DFT results

orthorhombic C3Cr7 / r²SCAN / unit-cell parameter a 4.500 angstrom / cell parameter along the b axis 6.944 angstrom / c-axis lattice parameter 11.962 angstrom; vs measured: a = 4.526, b = 7.01, c = 12.142 Å (diffraction, on the paper's own axes)
AuTeI [P21/c] / r²SCAN+rVV10, corrected for spin-orbit coupling / ΔEf -0.12 eV/atom